α-tungsten diphosphide, ε_[100] = +3%, uniaxial by hybrid DFT (HSE06) → density of states within about 0.2 eV of the Fermi energy 0.184 states/eV per atom, total energy per atom referenced to zero strain 16.21 meV/atom, uniaxial tensile stress (negative in compression) 11.68 GPa
ZrTa₂Ti₃ [P4/mmm, tetragonal] by DFT-PBEsol → C33 163.7 GPa, C44 31.40 GPa, free-carrier plasma energy averaged over all directions 4.496 eV, intraband plasma frequency ω_p (E ∥ ab) 4.737 eV, intraband plasma frequency ω_p (E ∥ c) 3.969 eV, mean ρ_0 × λ over crystal directions 7.538 10⁻¹⁶ Ω m²
MgZn5O6 [P-3m1], +1% uniaxial strain along [0001], other dimensions held by DFT-PBEsol (remark: without LO-TO splitting) → maximum zone-center phonon frequency (no LO-TO splitting) 586 1/cm
Ti6In2N [Fm-3m] by r2SCAN-L → E_form -0.55 eV atom⁻¹
Pb₂SSe [I4₁/amd, tetragonal], at p = 1 GPa by DFT (r2SCAN) → mean atomic volume 27.6 Å3/atom
Ti4GaSnN2 [P-6m2] by DFT (r2SCAN) → density of states within about 0.2 eV of the Fermi energy 0.524 states/eV per atom
delta′-niobium(III) nitride [P6₃/mmc, hexagonal], ε_[11̄00] = -0.75%, uniaxial by HISS → mean atomic volume 10.3 Å3/atom [experimental value: unstrained NbN (P63/mmc): volume = 10.55 Å³/atom (diffraction)]
Ba₃Sc₄O₉ [R3̄, rhombohedral] by DFT (r2SCAN) (remark: without LO-TO splitting) → maximum zone-center phonon frequency (no LO-TO splitting) 724 1/cm